DFT results

According to r²SCAN, intermetallic AgCu3In2 (P3m1) has an average DOS within approximately ±0.2 eV of the Fermi level of 0.312 states/eV per atom, an unscreened plasma energy averaged over polarisation directions of 8.073 eV, an intraband plasma frequency ω_p (E ∥ ab) of 8.133 eV, an intraband plasma energy for polarisation parallel to the c axis of 7.950 eV, a direction-averaged resistivity scaling figure of merit (ρ_0λ) of 8.957 10⁻¹⁶ Ω m² and a bulk resistivity × MFP, basal plane of 8.649 10⁻¹⁶ Ω m².

At the r2SCAN+SOC level, intermetallic Re2CoAl3 (P4/mmm) shows an average DOS within approximately ±0.2 eV of the Fermi level of 0.725 states/eV per atom.

At the SOGGA level, Co3Al2Ge2 (cobalt aluminum germanide) (Immm) (-0.5% biaxial strain in the (100) plane) shows an average DOS within approximately ±0.2 eV of the Fermi level of 0.484 states/eV per atom.

At the r²SCAN level, Ba2CuNiGe6 (barium copper nickel germanide) (Amm2) (at 2 GPa) shows an average DOS within approximately ±0.2 eV of the Fermi level of 0.318 states/eV per atom.

At the MS-B86bl level, TiAg2Sb (titanium silver antimonide) (P4/mmm) shows an average DOS within approximately ±0.2 eV of the Fermi level of 0.523 states/eV per atom and a mean Fermi speed of 4.171 10⁵ m/s.

At the PBEsol level, YCu2P2 (yttrium copper phosphide) (P-3m1) shows an average DOS within approximately ±0.2 eV of the Fermi level of 0.458 states/eV per atom, a Voigt–Reuss–Hill shear modulus of 46.78 GPa, a Young's modulus (Voigt–Reuss–Hill average) of 123.8 GPa, a second-order elastic constant C11 of 198.8 GPa, a second-order elastic constant C12 of 72.10 GPa and a second-order elastic constant C13 of 80.74 GPa.

At the PBEsol level, WMo (Fd-3m) shows an average DOS within approximately ±0.2 eV of the Fermi level of 0.551 states/eV per atom, an unscreened plasma energy averaged over polarisation directions of 7.685 eV, a direction-averaged resistivity scaling figure of merit (ρ_0λ) of 7.558 10⁻¹⁶ Ω m² and a relative energy E_rel (reference: Cmmm structure) of -3.38 meV/atom.

At the HSEsol level, intermetallic Rh5Cd (P4/mmm) (+2.4% uniaxial strain along [110]) shows an average DOS within approximately ±0.2 eV of the Fermi level of 0.869 states/eV per atom, a strain energy of 6.401 meV/atom and a tension-positive uniaxial stress of 6.247 GPa.

At the vdW-DF-C09 level, intermetallic MgTiNi4 (F-43m) (on the lattice of MgHfNi4) shows an average DOS within approximately ±0.2 eV of the Fermi level of 0.757 states/eV per atom.

At the LDA level, CoV2S6 (cobalt vanadium sulfide) (C2/m) (on the lattice of MnV2S6) shows an average DOS within approximately ±0.2 eV of the Fermi level of 0.620 states/eV per atom, a near-E_F spin polarization of 16.74 % and a maximum local spin moment of 0.171 μ_B.

According to LDA, intermetallic CaLiLuIn (F-43m) has an average DOS within approximately ±0.2 eV of the Fermi level of 0.642 states/eV per atom and a mean Fermi speed of 3.780 10⁵ m/s.

At the LDA level, Hg2Ga2Se3Te (R3m) shows an average DOS within approximately ±0.2 eV of the Fermi level of 0.073 states/eV per atom.

At the BEEF-vdW level, ScAsTe (P4/nmm) shows an average DOS within approximately ±0.2 eV of the Fermi level of 0.351 states/eV per atom.

At the WC level, HfZrO (P3m1) (+2.4% shear strain between [0001] and [1-100]) shows an average DOS within approximately ±0.2 eV of the Fermi level of 0.282 states/eV per atom and a mean Fermi speed of 5.443 10⁵ m/s.

According to optB88-vdW, intermetallic MoNb2Ru3 (P4/mmm) has an average DOS within approximately ±0.2 eV of the Fermi level of 1.279 states/eV per atom.

According to HSE06, intermetallic ScAuAg (I4mm) (+2% uniaxial strain along [110]) has an average DOS within approximately ±0.2 eV of the Fermi level of 0.286 states/eV per atom, a mean Fermi speed of 6.787 10⁵ m/s, a strain energy of 4.362 meV/atom and a tension-positive uniaxial stress of 3.654 GPa.

According to LAK, L10 CoPt (-1.2% uniaxial strain along [110]) has an average DOS within approximately ±0.2 eV of the Fermi level of 0.766 states/eV per atom, a mean Fermi speed of 4.582 10⁵ m/s, a near-E_F spin polarization of -64.08 %, a maximum local spin moment of 2.293 μ_B, a strain energy of -1.105 meV/atom and a tension-positive uniaxial stress of 0.452 GPa. Experimentally, CoPt (P4/mmm) has an ordered moment of 1.7 μB (for Co, on a powder).

At the AM05 level, Ni2In3 (P-3m1) (-0.8% uniaxial strain along [11-20]) shows an average DOS within approximately ±0.2 eV of the Fermi level of 0.335 states/eV per atom.

At the r2SCAN+rVV10 level, MnCo4Ga3 (R-3m) (-1.2% biaxial strain in the (0001) plane) shows an average DOS within approximately ±0.2 eV of the Fermi level of 0.522 states/eV per atom, a near-E_F spin polarization of 32.00 %, a maximum local spin moment of 3.287 μ_B, a strain energy of 4.434 meV/atom and an average in-plane normal stress (+ tensile, − compressive) of -5.175 GPa.

According to PBEsol+SOC, Eu2Cu2SiGe (P-6m2) (on the lattice of Ca2Cu2SiGe) has an average DOS within approximately ±0.2 eV of the Fermi level of 2.100 states/eV per atom, a maximum local spin moment of 6.337 μ_B and a maximum absolute local orbital moment of 0.575 μ_B.

According to LDA (VWN), 1T-VSe2 has an average DOS within approximately ±0.2 eV of the Fermi level of 0.735 states/eV per atom, a mean Fermi speed of 2.816 10⁵ m/s, a near-E_F spin polarization of 0.91 % and a maximum local spin moment of 0.466 μ_B.

According to LAK, Ta4CSb2P (P-3m1) has an average DOS within approximately ±0.2 eV of the Fermi level of 0.450 states/eV per atom.

At the BEEF-vdW level, AuGeTe4 (C2/m) (-2.4% biaxial strain in the (010) plane) shows an average DOS within approximately ±0.2 eV of the Fermi level of 0.572 states/eV per atom, a strain energy of 4.072 meV/atom and an average in-plane normal stress (+ tensile, − compressive) of -0.849 GPa.

At the TM level, Pd4Ge (palladium germanide) (Cmmm) shows an average DOS within approximately ±0.2 eV of the Fermi level of 0.441 states/eV per atom.

According to HISS, Ru (R-3m) has an average DOS within approximately ±0.2 eV of the Fermi level of 0.648 states/eV per atom and a mean Fermi speed of 6.979 10⁵ m/s.

According to PBEsol, intermetallic SrCaRh2Zn (Imm2) has an average DOS within approximately ±0.2 eV of the Fermi level of 0.579 states/eV per atom, a Voigt–Reuss–Hill shear modulus of 29.16 GPa, a Young's modulus (Voigt–Reuss–Hill average) of 77.63 GPa, a polycrystalline Poisson's ratio ν (Hill average) of 0.331, a speed of sound (longitudinal, polycrystalline) of 4.246 km/s and a transverse wave speed c_T in a polycrystalline solid of 2.134 km/s.

At the SOGGA level, Au2CuSb2Sn (R3m) shows an average DOS within approximately ±0.2 eV of the Fermi level of 0.340 states/eV per atom.

At the PBEsol level, intermetallic Al4NiZn3 (P4/mmm) shows an average DOS within approximately ±0.2 eV of the Fermi level of 0.378 states/eV per atom.

According to r²SCAN, MgTi2C (magnesium titanium carbide) (P63/mmc) has an average DOS within approximately ±0.2 eV of the Fermi level of 0.678 states/eV per atom.

At the LDA level, Ba2YO4 (barium yttrium oxide) (I4/mmm) (on the lattice of Ba2InO4) shows an average DOS within approximately ±0.2 eV of the Fermi level of 0.913 states/eV per atom.

At the OFR2 level, intermetallic Ag3Cd (Pm-3m) shows an average DOS within approximately ±0.2 eV of the Fermi level of 0.267 states/eV per atom and a mean Fermi speed of 12.83 10⁵ m/s.

At the PBEsol level, In5NAs3Sb (R3m) shows an average DOS within approximately ±0.2 eV of the Fermi level of 0.099 states/eV per atom, a Voigt–Reuss–Hill shear modulus of 20.99 GPa, a Young's modulus (Voigt–Reuss–Hill average) of 56.07 GPa, a second-order elastic constant C11 of 82.65 GPa, a second-order elastic constant C12 of 44.04 GPa and a second-order elastic constant C13 of 37.56 GPa.